DFT results

Formula & Symmetry & Case & experimental value & Functional & Remark & Result \\
\hline
TaC & Cmcm & - & - & hybrid DFT (HSE06) & - & density of states within about 0.2 eV of the Fermi level 0.215 states/eV per atom; mean Fermi velocity 8.910 10⁵ m/s \\
TiRhAl$_{2}$ & P4/mmm & on the lattice of TiAgAl2 & - & DFT (r2SCAN) & - & density of states within about 0.2 eV of the Fermi level 0.628 states/eV per atom; mean Fermi velocity 3.880 10⁵ m/s \\
Ta$_{2}$CoAl$_{3}$ & R$\bar{3}$m & at 10 GPa & - & r2SCAN+rVV10 & - & density of states within about 0.2 eV of the Fermi level 0.711 states/eV per atom \\
L21 Co$_{2}$FeAl & - & -2% biaxial strain in the (001) plane & CoFe0.5Al0.5 (Pm-3m): ordered moment 2.68 μB (film, 10 nm, for Fe, 300 K, XMCD sum rules) & LDA (VWN) & - & density of states within about 0.2 eV of the Fermi level 0.422 states/eV per atom; mean Fermi velocity 4.288 10⁵ m/s; spin polarisation near the Fermi level 6.36 %; largest spin moment on one atom 2.634 μB \\
fluorite-type CoSi$_{2}$ & Fm$\bar{3}$m & - & - & DFT-LDA & - & density of states within about 0.2 eV of the Fermi level 0.338 states/eV per atom; mean Fermi velocity 7.601 10⁵ m/s \\
Mo$_{3}$V & Cmcm & - & - & DFT (PBEsol) & - & density of states within about 0.2 eV of the Fermi level 0.558 states/eV per atom; shear modulus (Hill average) 111.8 GPa; Young's modulus (Hill average) 293.5 GPa; Poisson's ratio (Hill average) 0.312; longitudinal speed of sound in a polycrystal 6.547 km/s; transverse speed of sound in a polycrystal 3.421 km/s \\
CoNi8 & I4/mmm & - & - & WC & - & density of states within about 0.2 eV of the Fermi level 1.378 states/eV per atom; spin polarisation near the Fermi level -75.59 %; largest spin moment on one atom 1.797 μB \\
Ge3S4Te2 & P-3m1 & on the lattice of Hf3S4Te2 & - & DFT-LDA & - & density of states within about 0.2 eV of the Fermi level 0.504 states/eV per atom \\
Sr2AuO4 & I4/mmm & - & - & DFT (r2SCAN) & doubtful & density of states within about 0.2 eV of the Fermi level 0.073 states/eV per atom \\
PtAuGa & P6$_{3}$/mmc & on the lattice of PtNiGa & - & TASK & - & density of states within about 0.2 eV of the Fermi level 0.275 states/eV per atom \\
VS & Pnma & - & - & MS0 & - & density of states within about 0.2 eV of the Fermi level 0.808 states/eV per atom \\
HfTi2ZrN4 & P3m1 & on the lattice of HfTi2MoN4 & - & revTPSS & - & density of states within about 0.2 eV of the Fermi level 0.350 states/eV per atom \\
Zr$_{3}$FeO & Pm$\bar{3}$m & - & - & rSCAN & not the ground state & density of states within about 0.2 eV of the Fermi level 0.801 states/eV per atom; spin polarisation near the Fermi level -24.99 %; largest spin moment on one atom 3.031 μB \\
Ga2AlBSb4 & P3m1 & +2% biaxial strain in the (0001) plane, other dimensions held & - & DFT (r2SCAN) & - & density of states within about 0.2 eV of the Fermi level 0.038 states/eV per atom; energy relative to the unstrained cell 9.068 meV/atom; mean in-plane stress, positive in tension 2.650 GPa \\
VIr2Rh & P4/mmm & +1% biaxial strain in the (110) plane & - & DFT (PBEsol) & - & density of states within about 0.2 eV of the Fermi level 0.553 states/eV per atom; mean Fermi velocity 4.779 10⁵ m/s; energy relative to the unstrained cell 6.051 meV/atom; mean in-plane stress, positive in tension 7.004 GPa \\
Mo2Ge & P4/nmm & on the lattice of Ti2Ge & - & DFT (PBEsol) & - & density of states within about 0.2 eV of the Fermi level 0.803 states/eV per atom \\